Computed values

When SrTaP2O8 (space group C2/m) is calculated with TASK, the density of states within about 0.4 eV of the Fermi level is 0.215 states/eV per atom. We ran optB88-vdW on VRh3 (space group R-3m) and found that its density of states within about 0.4 eV of the Fermi level is 0.795 states/eV per atom. When IrPtAg2Cu6 (space group Pm) is calculated with LDA, the density of states within about 0.4 eV of the Fermi level is 0.408 states/eV per atom. When A15 Mo3Pt (space group Pm-3n) is calculated with PBEsol, the density of states within about 0.4 eV of the Fermi level is 1.000 states/eV per atom, the shear modulus (Hill average) is 93.94 GPa, the Young's modulus (Hill average) is 254.5 GPa, the elastic constant C11 is 531.4 GPa, the elastic constant C12 is 171.5 GPa and the elastic constant C44 is 58.88 GPa. We ran LAK on CuAl2-type Cr2B and found that its density of states within about 0.4 eV of the Fermi level is 0.697 states/eV per atom. We ran LDA on Lu6Pb3O2 (space group I4/mmm) (constrained to the La6Pb3O2 lattice) (remark: doubtful: a control may not isolate what it is meant to, or may not be quite as described) and found that its density of states within about 0.4 eV of the Fermi level is 0.550 states/eV per atom. We ran r2SCAN on AgAu2O2 (space group C2/m) and found that its density of states within about 0.4 eV of the Fermi level is 0.379 states/eV per atom, its highest zone-centre vibration of the computed cell is 597.1 cm⁻¹ and its energy of mixing from Au3O2 and Ag3O2 in the R-3m structure is -45.35 meV/atom. When Cd3HgTl4Cl4 (space group I-42m) is calculated with optB88-vdW, the density of states within about 0.4 eV of the Fermi level is 0.095 states/eV per atom. We ran r2SCAN on BaMnNiSbAs (space group C2221) and found that its density of states within about 0.4 eV of the Fermi level is 0.548 states/eV per atom, its spin polarisation near the Fermi level is 39.64 %, its shear modulus (Hill average) is 20.78 GPa, its Young's modulus (Hill average) is 54.48 GPa, its highest zone-centre vibration of the computed cell is 257.2 cm⁻¹ and its largest spin moment on one atom is 3.759 μB. When TaWV2Ge2 (space group P4mm) is calculated with r2SCAN, the density of states within about 0.4 eV of the Fermi level is 0.618 states/eV per atom and the highest zone-centre vibration of the computed cell is 334.0 cm⁻¹. When Mo3TeS8 (space group R-3m) is calculated with r2SCAN+rVV10, the density of states within about 0.4 eV of the Fermi level is 0.462 states/eV per atom, the spin polarisation near the Fermi level is 24.36 %, the highest zone-centre vibration of the computed cell is 352.8 cm⁻¹ and the largest spin moment on one atom is 1.050 μB. When Fe2CoNiPd4P4 (space group I-42m) (under +6.75% shear between [100] and [001]) is calculated with LAK, the density of states within about 0.4 eV of the Fermi level is 0.351 states/eV per atom. We ran PBEsol on In3AlN2SbP (space group Cm) and found that its density of states within about 0.4 eV of the Fermi level is 0.120 states/eV per atom and its highest zone-centre vibration of the computed cell is 648.0 cm⁻¹. We ran HSE06 on LuNi2Ge2 (space group Fmmm) and found that its density of states within about 0.4 eV of the Fermi level is 0.419 states/eV per atom and its highest zone-centre vibration of the computed cell is 266.7 cm⁻¹. We ran PBEsol on Sc3ZnC (space group Pm-3m) and found that its density of states within about 0.4 eV of the Fermi level is 1.001 states/eV per atom and its highest zone-centre vibration of the computed cell is 520.8 cm⁻¹. We ran HISS on FePtNi10 (space group C2/m) (-2.4% [010] uniaxial strain, lateral dimensions fixed) and found that its density of states within about 0.4 eV of the Fermi level is 0.178 states/eV per atom, its spin polarisation near the Fermi level is 7.39 %, its largest spin moment on one atom is 3.487 μB, its energy relative to the unstrained cell is 5.012 meV/atom and its uniaxial stress, positive in tension is -6.065 GPa. When ZrVSn (space group P4/nmm) is calculated with optPBE-vdW, the density of states within about 0.4 eV of the Fermi level is 0.634 states/eV per atom. When Ti4Al3Ag (space group I4/mmm) is calculated with r2SCAN, the density of states within about 0.4 eV of the Fermi level is 0.892 states/eV per atom, the highest zone-centre vibration of the computed cell is 328.7 cm⁻¹ and the energy of mixing from TiAl and TiAg in the P4/mmm structure is -9.721 meV/atom. We ran r2SCAN on Mn3Pb (space group P4mm) and found that its density of states within about 0.4 eV of the Fermi level is 0.715 states/eV per atom, its shear modulus (Hill average) is 37.70 GPa, its Young's modulus (Hill average) is 92.90 GPa, its elastic constant C11 is 102.5 GPa, its elastic constant C12 is 41.46 GPa and its elastic constant C13 is 41.09 GPa. We ran optB86b-vdW on TaMo3Se7Te (space group P3m1) (at a pressure of 3 GPa) and found that its density of states within about 0.4 eV of the Fermi level is 0.237 states/eV per atom. We ran r2SCAN on spinel MgV2O4 (space group Fd-3m) (+1% biaxial strain in the (001) plane) (remark: not the ground state) and found that its density of states within about 0.4 eV of the Fermi level is 0.472 states/eV per atom, its spin polarisation near the Fermi level is 99.68 %, its largest spin moment on one atom is 1.646 μB, its energy relative to the unstrained cell is 0.035 meV/atom and its mean in-plane stress, positive in tension is -0.174 GPa. In experiments on MgV2O4 (Fd-3m), the ordered moment is 0.47 μB (for V, the component along c, at a low temperature, by neutron diffraction, on a single crystal). We ran HSE12 on Mn2Fe4Al3In3 (space group I4/mmm) (remark: doubtful: it relaxed to a cell whose proportions differ from the given one's by over 8%) and found that its density of states within about 0.4 eV of the Fermi level is 0.253 states/eV per atom, its spin polarisation near the Fermi level is 3.71 % and its largest spin moment on one atom is 4.403 μB. When CSi3 (space group Pmmn) is calculated with r2SCAN, the density of states within about 0.4 eV of the Fermi level is 0.072 states/eV per atom and the highest zone-centre vibration of the computed cell is 792.6 cm⁻¹. We ran LDA on HfZrPd4 (space group Cmmm) and found that its density of states within about 0.4 eV of the Fermi level is 0.542 states/eV per atom. When LaN (space group Fddd) (constrained to the LaO lattice) is calculated with HSE06 (remark: doubtful: the average over energy may be far from the value at the Fermi level itself, and can even change the other way), the density of states within about 0.4 eV of the Fermi level is 0.196 states/eV per atom. We ran LDA on NbVSe5 (space group C2) and found that its density of states within about 0.4 eV of the Fermi level is 0.605 states/eV per atom. We ran HSE06 on Hf2Pd3Ag (space group P4mm) and found that its density of states within about 0.4 eV of the Fermi level is 0.312 states/eV per atom. When BaSrMg4In2Ga2 (space group Amm2) is calculated with PBEsol, the density of states within about 0.4 eV of the Fermi level is 0.518 states/eV per atom, the shear modulus (Hill average) is 26.18 GPa, the Young's modulus (Hill average) is 64.51 GPa, the highest zone-centre vibration of the computed cell is 235.4 cm⁻¹, the energy of mixing from BaMg2InGa and SrMg2InGa in the I4mm structure is 2.265 meV/atom and the Poisson's ratio (Hill average) is 0.232. We ran r2SCAN on Mn2BiSe (space group C2/m) and found that its density of states within about 0.4 eV of the Fermi level is 0.255 states/eV per atom, its spin polarisation near the Fermi level is 24.75 %, its highest zone-centre vibration of the computed cell is 188.4 cm⁻¹ and its largest spin moment on one atom is 4.452 μB. When LaO (space group Fddd) is calculated with PBEsol, the density of states within about 0.4 eV of the Fermi level is 0.515 states/eV per atom. When CuPt4 (space group Fmmm) is calculated with PBEsol, the density of states within about 0.4 eV of the Fermi level is 1.269 states/eV per atom and the highest zone-centre vibration of the computed cell is 233.2 cm⁻¹. When Mg6La4AgAu (space group Fmm2) is calculated with HSE06, the density of states within about 0.4 eV of the Fermi level is 0.694 states/eV per atom.